DFT results

Within LDA, the (101̄0) WZ aluminum arsenide surface (film 10.3 angstroms in thickness) is found to have a mean distance to the closest neighbouring atom of 2.404 Å, a slab thickness between the outermost nuclei of 8.531 Å and a shortest interatomic contact of 2.343 Å.
the (112̄0) trigonal Zn₂CaP₂ surface in P3̄m1, #164 (film 4.0 angstroms in thickness) was studied in WC, where its ionization energy equals 4.58 eV. Experimentally, Zn2CaP2 (P-3m1) has an ionisation energy of 5 eV (powder, photoelectron yield spectroscopy).
CoAgCu2 in P4/mmm was studied in EAM (force field), where its isotropic shear modulus μ (Hill approximation) equals 38.07 GPa, its VRH-averaged elastic modulus E equals 103.1 GPa, its elastic stiffness coefficient c11 equals 172.4 GPa, its elastic stiffness coefficient c12 equals 64.98 GPa, its elastic stiffness coefficient c13 equals 107.8 GPa and its elastic stiffness coefficient c33 equals 160.1 GPa.
Within HSEsol, rhombohedral ZnSc₂O₄ in R3m, #160 is found to have a calculated largest gap near E_F of 4.459 eV and a calculated electronic gap between occupied and empty levels of 4.459 eV.
Within LDA, a two-dimensional (2D) nanosheet of monoclinic Sc₃BiSeTe₅ in Cm, #8 (1-layer slab) (remark: doubtful) is found to have an electron affinity (EA) of 4.48 eV.
the (0001) β-tin nitride surface (film 5.2 angstroms in thickness) was studied in HSEsol, where its calculated band-gap energy equals 0.92 eV. In the lab, bulk Sn3N4 (Fd-3m) shows a band gap of 1.6 eV (powder, soft X-ray absorption and emission spectroscopy).
the (010) orthorhombic VTa₂C₃ surface in Immm, #71 (film 10.9 angstroms in thickness) was studied in PBEsol, where its density of states within about 0.2 eV of the Fermi energy equals 0.447 states/eV per atom.
Within r2SCAN, the (110) tetragonal silver gallium sulfide surface (film 6.1 angstroms in thickness) is found to have a calculated band-gap energy of 2.36 eV. Measurements on bulk AgGaS2 (I-42d) find a band gap of 2.75 eV (298 K).
Within BLYP+D3, orthorhombic ZnMg₃S₄ in Cmmm, #65 is found to have a volume of 18.0 Å^3/atom.
Within HSE06, the (112̄0) rhombohedral InNaSe₂ surface in R3̄m, #166 (film 7.9 angstroms in thickness) is found to have a calculated smallest direct gap of 2.768 eV.
Within LDA, trigonal SnZrS₂Se₂ in P3m1, #156 is found to have a calculated largest gap near E_F of 0.333 eV and a calculated electronic gap between occupied and empty levels of 0.333 eV.
Within SevenNet-l3i5 (machine-learned potential), trigonal CuCo in P3̄m1, #164 is found to have an elastic stiffness coefficient c44 of 48.69 GPa, a Hill-averaged Poisson ratio of 0.376, an isotropic aggregate V_P of 5.547 km/s, a v_t (polycrystal) of 2.475 km/s and a Debye temperature from elastic wave velocities of 368.8 K.
Within PBE, aluminum-site indium (site 3 of 5) in trigonal Al₁₀MoW in P312, #149 (1 out of 30) is found to have a density of states within about 0.4 eV of the Fermi energy of 0.195 states/eV per atom.
Within PBEsol, LiCaN in Pnma is found to have a volume of 13.9 Å^3/atom.
Within revPBE, orthorhombic Hf₄Cu₂LiNaSe₁₀ in Amm2, #38 (remark: doubtful: it includes the strain energy of another functional's geometry) is found to have an E_mix (ref. NaCuHf₂Se₅ and LiCuHf₂Se₅, both Cmcm) of -0.386 meV per atom.
Within PBEsol, neutral oxygen at an interstitial site in hcp titanium (cell size N_atoms = 36) is found to have a density of states within about 0.4 eV of the Fermi energy of 1.143 states/eV per atom.
Within rev-vdW-DF2, tungsten-site niobium in hexagonal WTaTe₄ in P6̄m2, #187 (1 out of 4) is found to have a substitution energy E_sub of -1.40 eV.
A neutral vacant cadmium site (site 2 of 6) in trigonal Cd₂SeTe in P3m1, #156 (cell size N_atoms = 36) was studied in PBEsol (remark: doubtful), where its M_tot per cell equals 0.207 μB and its maximum atom-resolved spin moment equals 0.056 μB.
Within MACE-MPA-0 (machine-learned potential), monoclinic TiZrLaNaO₆ in P2/m, #10 is found to have a volume of 12.9 Å^3/atom.
Within r2SCAN, tetragonal Pd₂SrGe₂ in I4/mmm, #139 is found to have a density of states within about 0.2 eV of the Fermi energy of 0.525 states/eV per atom.
Ba4Mg2P3Cl3 in C2/m was studied in SevenNet-0 (machine-learned potential), where its ΔE_f equals -1.46 eV atom⁻¹.
A (001) film of CsCl (about 11 Å thick, with Ag for the outermost Cs) was studied in HSE06, where its ionization energy equals 7.81 eV.
A neutral O interstitial in InCuGa2O4 in P-6m2 (32-atom cell, from the pure elements) was studied in r2SCAN (remark: doubtful: it includes the strain energy of another functional's geometry), where its formation energy equals -0.55 eV.
Within r2SCAN, the (010) surface of α-V2O5 in Pmmn (5.8 Å film) is found to have an ionization energy of 6.92 eV.
Within PBE0@PBE, the (010) face of orthorhombic aluminum tantalate (AlTaO₄) in Pbcn, #60 (film 17.1 angstroms in thickness) is found to have a calculated smallest direct gap of 5.891 eV.
the (110) cubic potassium antimonide surface (film 17.4 angstroms in thickness) was studied in optB88-vdW (remark: doubtful: the cells may differ in a second way, such as a distortion that only some of them made, so their differences needn't come from the stated change), where its calculated band-gap energy equals 0.56 eV. In experiments on K3Sb (cubic, Fm-3m), the band gap is 1.4 eV (p-type photocathode).
Within PBE, monoclinic Ta₂ScYO₈ in P2, #3 (remark: doubtful: it includes the strain energy of another functional's geometry) is found to have a ΔE_f of -3.22 eV atom⁻¹.
MgCdZn2SeTe3 in Pm was studied in WC, where its volume equals 29.7 Å^3/atom.
Within PBE, the (010) surface of NiCuAl in Imm2 (6.6 Å film) is found to have a density of states within about 0.2 eV of the Fermi energy of 0.542 states/eV per atom.
orthorhombic Si₃Ge₂C₃ in Cmm2, #35 was studied in GFN1-xTB (tight binding), where its maximum zone-centre vibrational frequency of the computational cell equals 625.0 1/cm.
Within PBEsol, the (101̄0) α-calcium digermanide surface (film 6.9 angstroms in thickness) is found to have a density of states within about 0.2 eV of the Fermi energy of 0.375 states/eV per atom.
the (112̄0) hexagonal TiHfN₂ surface in P6̄m2, #187 (film 4.6 angstroms in thickness) was studied in PBEsol, where its density of states within about 0.2 eV of the Fermi energy equals 0.652 states/eV per atom.